DFT results

crystal & symmetry & experiment & theory & mean atomic volume [Å3/atom] \\
\hline
WTe2 & R3m & - & r2SCAN+D4 & 26.1 \\
NaAcS2 & R-3m & - & r2SCAN meta-GGA & 27.5 \\
Ag3CrF6 & R-3 & - & r2SCAN meta-GGA & 13.8 \\
scheelite-type ScVO4 & I41/a & ScVO4 (I41/amd): volume 11.79 Å³/atom (296 K, diffraction) & r2SCAN meta-GGA & 10.4 \\
Pt10Au3Zn3 & P4/mmm & - & r2SCAN meta-GGA & 15.3 \\
Cu3NiTe4 & I-42m & - & r2SCAN+rVV10 & 24.0 \\
pseudowollastonite-type BaGeO3 & C2/c & - & HSE06 hybrid DFT & 18.3 \\
GeNb2Te4 & P2/m & - & r2SCAN+rVV10 & 26.3 \\
LaPd4Te2 & P42/mnm & - & r2SCAN meta-GGA & 20.3 \\
Mn4CoSb2 & I4/mcm & - & r2SCAN meta-GGA & 17.8 \\
Na4B2O5 & C2/c & volume 11.42 Å³/atom (diffraction) & r2SCAN meta-GGA & 12.7 \\
Ac5Ni2Pd2In & P4/mbm & - & r2SCAN meta-GGA & 27.8 \\
Cs2Te & Pnma & - & r2SCAN+rVV10 & 48.6 \\
FeSi22O44(PO4) & P1 & - & r2SCAN meta-GGA & 12.7 \\
CsTi24O6N21 & Cm & - & r2SCAN meta-GGA & 10.8 \\
HfSn2O4 & P21/c & - & r2SCAN+rVV10 & 14.7 \\
ordered Sr0.25Ca0.75O & Pm-3m & - & r2SCAN meta-GGA & 14.7 \\
NiRu4Cu3H2 & P3m1 & - & r2SCAN meta-GGA & 10.7 \\
LaNiCu & Pnma & - & r2SCAN meta-GGA & 18.6 \\
Th5Pt2In4 & Pbam & - & r2SCAN meta-GGA & 26.7 \\
KNb2CS2 & P-3m1 & - & r2SCAN meta-GGA & 17.0 \\
MgTe & P3m1 & MgTe (P63mc): volume 32.42 Å³/atom (diffraction) & r2SCAN+rVV10 & 34.5 \\
Ac2RuRhGe2 & P-4m2 & - & DFT (PBEsol) & 22.9 \\
Ti2Nb4Cd4Al2C3 & P-3m1 & - & r2SCAN+rVV10 & 15.7 \\